First-principles data

Calculations on V2S3 (space group R-3c) with PBEsol yield a lowest q = 0 optical phonon frequency ν$_{opt}$ (minus sign if imaginary) of 139.5 cm-1. With optB88-vdW, we obtain for KNaSrSn (space group F$\bar{4}$3m) a volume per atom of 32.8 Å3/atom. With r2SCAN, we obtain for Cd4Hg2S3TeSe2 (space group Cm) (-1.2% biaxial strain in the (001) plane) a theoretical E$_g$^dir of 0.194 eV. Calculations on CdBe6S7 (space group R3m) with PBEsol yield a theoretical band-gap energy of 1.49 eV. Calculations on ordered In$_{0.2}$Ga$_{0.8}$As$_{0.4}$Sb$_{0.6}$ (space group R3m) with PET-OMat-S (machine-learned potential) yield a formation enthalpy of -0.18 eV atom⁻¹. With PET-OMAD-S (machine-learned potential), we obtain for K$_3$La$_2$YTe$_6$ (space group C2/m) a bulk modulus B$_0$ of 25 GPa. With HSE06, we obtain for ordered SiZr$_{0.5}$Ti$_{0.5}$O$_4$ (space group Cmm2) a density ρ of 4.679 g/cc, an average nearest-neighbor distance ⟨d$_{NN}$⟩ of 1.812 angstrom, a unit-cell edge length a of 6.178 angstrom, a b of 6.345 angstrom, a unit-cell parameter c of 5.852 angstrom and a Si-site bond length averaged over the 6 nearest neighbours of 1.811 angstrom. With r2SCAN, we obtain for CsScS$_2$ (space group R$\bar{3}$m) a reciprocal of the direction-averaged inverse hole effective mass of 0.543 mₑ. Calculations on hexagonal WSi$_2$ (space group P6$_2$22) (-0.8% uniaxial strain along [11-20]) with N12 (remark: without LO-TO splitting) yield a highest Γ-point phonon frequency of 425 cm-1. In experiments on WSi2 (I4/mmm), the highest zone-centre phonon is 450 cm⁻¹ (film, Raman scattering). With r2SCAN, we obtain for TiIrGeSi (space group P4mm) a formation enthalpy of -0.37 eV atom⁻¹. Calculations on ordered GaP$_{0.25}$As$_{0.25}$Sb$_{0.5}$ (space group Pmm2) with PET-OMat-S (machine-learned potential) (remark: without LO-TO splitting) yield a highest Γ-point phonon frequency of 309 cm-1. Calculations on TaPt2 (space group Cmcm) (+3% shear strain between [001] and [100]) with SG4 yield a theoretical band-gap energy of 0.00 eV. Calculations on RhPtAl2 (space group Fm-3m) with mBEEF yield a volume per atom of 13.5 Å3/atom. Calculations on ordered TiPtGe$_{0.5}$Si$_{0.5}$ (space group P$\bar{4}$m2) with HSE06 yield a theoretical band-gap energy of 1.67 eV. Calculations on HfTi$_4$Mn (space group C2/m) (-3.6% biaxial strain in the (001) plane, other dimensions held) with r2SCAN yield an average nearest-neighbor distance ⟨d$_{NN}$⟩ of 2.492 angstrom, a shortest bond length from Hf to its first coordination sphere of 2.729 angstrom and a distance from Hf to its farthest first-shell neighbor of 3.080 angstrom. With GW (G₀W₀@r2SCAN), we obtain for Mg2STe (space group R-3m) a theoretical band-gap energy of 1.51 eV. With r2SCAN, we obtain for ordered Mg$_{0.5}$Hg$_{0.25}$Zn$_{0.25}$Te$_{0.25}$Se$_{0.75}$ (space group Pmm2) a static relative permittivity of 10.8. With PET-MAD-S 1.6+D3(BJ) (machine-learned potential), we obtain for zircon-type LuPO$_4$ (space group I4$_1$/amd) (at 8 GPa) a volume per atom of 10.8 Å3/atom. As measured, LuPO4 (I41/amd) at ambient pressure has a volume of 11.45 Å³/atom (diffraction). With DD-RSH-CAM, we obtain for CsMgSbCl$_6$ (space group P312) a theoretical band-gap energy of 5.88 eV. With PBEsol, we obtain for CuInAl3GaSe8 (space group R3m) a C44 of 23.32 GPa, a VRH Poisson's ratio of 0.328, an aggregate compressional wave velocity V$_P$ of 4.570 km/s, a v$_t$ (polycrystal) of 2.314 km/s and a θ$_D$ from elastic constants of 277.0 K. With r2SCAN, we obtain for Al$_2$S$_3$ (space group R$\bar{3}$) (remark: without LO-TO splitting) a highest Γ-point phonon frequency of 457 cm-1. With HSE06, we obtain for KMg$_4$As$_3$ (space group R$\bar{3}$m) (on the lattice of KMg4Sb3) a theoretical band-gap energy of 0.86 eV. Calculations on Ba2Cd3Ag (space group R-3m) (on the lattice of Ba2Mg3Ag) with TPSS yield an electronic density of states near the Fermi level (within about 0.2 eV) of 0.894 states/eV per atom. With PET-OMAD-S (machine-learned potential), we obtain for half-Heusler LiZnSb an isotropic shear modulus μ (Hill approximation) of 25.24 GPa, an E$_{Hill}$ of 65.15 GPa, a C11 of 76.09 GPa, a C12 of 39.66 GPa, a C44 of 31.41 GPa and a VRH Poisson's ratio of 0.290. Calculations on CaBaSe2 (space group R-3m) with DD-PBE0 yield a theoretical E$_g$^dir of 3.556 eV. Calculations on scheelite-type CaWO$_4$ (+1.12% shear strain between [110] and [001]) with HSE06 yield a theoretical E$_g$^dir of 5.828 eV, an energy difference ΔE with respect to the unstrained lattice of 0.158 meV/atom and a shear stress σ$_s$ of 0.343 GPa. With PBEsol, we obtain for Mn$_2$AlB$_2$ MAB phase (space group Cmmm) (-1% uniaxial strain along [100]) a volume per atom of 8.8 Å3/atom. In the lab, unstrained Mn2AlB2 (Cmmm) shows a volume of 9.35 Å³/atom (diffraction). With LDA, we obtain for ordered GaAs$_{0.6}$Sb$_{0.4}$ (space group Imm2) a theoretical band-gap energy of 0.00 eV. In experiments on GaAs0.6Sb0.4 (alloy, F-43m), the band gap is 0.95 eV (298 K, E0 transition; flash-evaporated films and bulk samples, optical measurement). With PBEsol, we obtain for Pb3SnO6 (space group R-3) a lowest q = 0 optical phonon frequency ν$_{opt}$ (minus sign if imaginary) of 69.35 cm-1, an average ε$_∞$ of 7.594 and a polarization-averaged long-wavelength refractive index of 2.756. With r2SCAN+SOC, we obtain for ε-Ti2N (space group P42/mnm) a volume per atom of 12.3 Å3/atom. Experiment gives it a volume of 12.37 Å³/atom (diffraction). Calculations on Ta$_2$Si (space group P$\bar{3}$m1) with r2SCAN+SOC yield an electronic density of states near the Fermi level (within about 0.4 eV) of 0.364 states/eV per atom. With HSE06, we obtain for ordered Ga$_{0.75}$Al$_{0.25}$As$_{0.75}$Sb$_{0.25}$ (space group R3m) a formation enthalpy of -0.42 eV atom⁻¹.